tetragonal Sn2GeC (P-4m2), at 6 GPa by DFT (PBE) => ΔV/V0 -7.034 %
rhombohedral ordered Sc0.5In0.5N (R-3m), +3% [0001] uniaxial strain, lateral dimensions fixed by DFT (PBE) => average nearest-neighbour interatomic distance 2.315 angstrom, shortest In nearest-neighbour distance 2.361 angstrom, maximum first-shell bond length around indium 2.367 angstrom
SnSiS4 (Fmm2) by mBJ => calculated minimum direct band gap 2.718 eV
tetragonal WMoAgAl5 (P4/mmm) by PET-MAD-S 1.6 (machine-learned potential) => elastic stiffness constant C44 98.52 GPa, polycrystalline Poisson's ratio ν (Hill average) 0.235, longitudinal sound velocity vl (polycrystalline) 6.134 km/s, polycrystalline transverse sound velocity 3.610 km/s, Debye temperature from elastic constants 479.7 K
BN (Fmm2) by DFT-LDA => cell volume per atom 9 Å3/atom; vs measured: BN (F-43m): volume = 5.91 Å³/atom (diffraction)
rhombohedral ZrTa6C7 (R-3m), under uniaxial strain of +1% in the [0001] direction by DFT (PBEsol) => cell volume per atom 11 Å3/atom
trigonal InB3Al2N6 (P3m1) by DFT (PBEsol) => crystallographic density Dx 4.460 g/cm³, average nearest-neighbour interatomic distance 1.670 angstrom, unit-cell edge length a 2.904 angstrom, lattice constant c 14.55 angstrom, B-site bond length averaged over the 4 nearest neighbours 1.692 angstrom
orthorhombic ScB3N4 (Imm2) by r²SCAN+rVV10 => average DOS within approximately ±0.2 eV of the Fermi level 0.155 states/eV per atom
PbSiAsSb (R3m) by rev-vdW-DF2 => lowest zone-centre optic mode frequency (negative when imaginary) 37.49 cm⁻¹
trigonal ordered Ge0.625Si0.375 (P3m1) by r2SCAN meta-GGA => unit-cell edge length a 3.935 angstrom, lattice constant c 12.92 angstrom, crystallographic density Dx 4.286 g/cm³, average nearest-neighbour interatomic distance 2.403 angstrom
CdHg2S3 (P3m1) by LAK => calculated band-gap energy 0.4 eV
trigonal NaAg2Br2I (P3m1), +1% (11-20) biaxial strain by SevenNet-0 (machine-learned potential) => cell volume per atom 29 Å3/atom
PbCaZrSnO6 (F-43m) by DFT (PBEsol) => cell volume per atom 14 Å3/atom
NaInO2 (R-3m) by DFT (PBE) => crystallographic density Dx 4.455 g/cm³, average nearest-neighbour interatomic distance 2.156 angstrom, unit-cell edge length a 3.356 angstrom, lattice constant c 19.47 angstrom, Na-site bond length averaged over the 2 nearest neighbours 2.130 angstrom
tetragonal AuIn2Sn2 (I4/mmm) by PET-OMAD-S (machine-learned potential) => cell volume per atom 24 Å3/atom
rhombohedral K4AlTaCl12 (R-3m), +2.4% (10-10) biaxial strain by DFT (PBEsol) => strain component in the direction normal to (10-10) -1.280 %